We ran PET-OMAD-S (machine-learned potential) on Ti6GaSi [#187] and found that its C44 is 71.86 GPa, its Poisson's ratio (Voigt–Reuss–Hill average) is 0.310, its polycrystalline longitudinal elastic wave velocity v_l is 5.976 km/s, its polycrystalline shear wave velocity is 3.134 km/s and its Debye temperature Θ_D from the average sound velocity is 419.4 K.
We ran HSE06+D3 on C24H20Si [#114] and found that its theoretical smallest direct gap is 5.173 eV.
We ran revTPSS on CaZnO2 [#59] and found that its hole effective mass m_h* harmonically averaged over directions is 0.873 m₀.
We ran PET-OMAD-S (machine-learned potential) on Pd6PbSb [#123] and found that its isotropic shear modulus μ (Hill approximation) is 52.41 GPa, its E_VRH is 140.7 GPa, its C11 is 221.7 GPa, its C12 is 106.8 GPa, its C13 is 118.0 GPa and its C33 is 208.6 GPa.
We ran r2SCAN+D3(BJ) on C10H8Cl2AgI2N2 [#2] and found that its E_form is -0.09 eV/atom.
When AuCoS2 [#13] is calculated with optB88-vdW, the incompressibility is 109 GPa.
We ran PET-OMat-S (machine-learned potential) on V4Mn5 [#139] (shear strain of +3% between the [001] and [100] directions) and found that its strain-induced change in total energy is 3.012 meV atom⁻¹ and its shear stress component is 2.748 GPa.
We ran rVV10 on C40H24S2 [#2] (pressure: 3 GPa) and found that its lattice parameter along the a axis is 6.919 Å, its unit cell dimension b is 8.222 Å, its unit cell dimension c is 11.56 Å, its ρ is 1.620 g/cm³, its mean nearest-neighbour (NN) spacing is 1.180 Å and its shortest C nearest-neighbour distance is 1.083 Å. Experiment gives C40H24S2 (P-1) a = 7.505, b = 8.63, c = 11.651 Å (single crystal, 200 K, single-crystal X-ray diffraction, on the paper's own axes).
When Ni7AuIn4 [P-6m2] is calculated with LDA (remark: doubtful: it includes the strain energy of another functional's geometry), the E_form is 0.01 eV/atom.
We ran AM05 on Zr4NiIn [#124] (pressure: 6 GPa) and found that its density of states within about 0.4 eV of the Fermi energy is 1.272 states/eV per atom.
We ran HSE06 on Ni5Co2Ag4 [#8] and found that its density of states within about 0.4 eV of the Fermi energy is 0.266 states/eV per atom, its spin polarisation near the Fermi level is -19.07 % and its maximum atom-resolved spin moment is 2.091 μB.
When Ca3CoO6 [#225] is calculated with MACE-MPA-0 (machine-learned potential), the volume is 12.6 A^3/atom.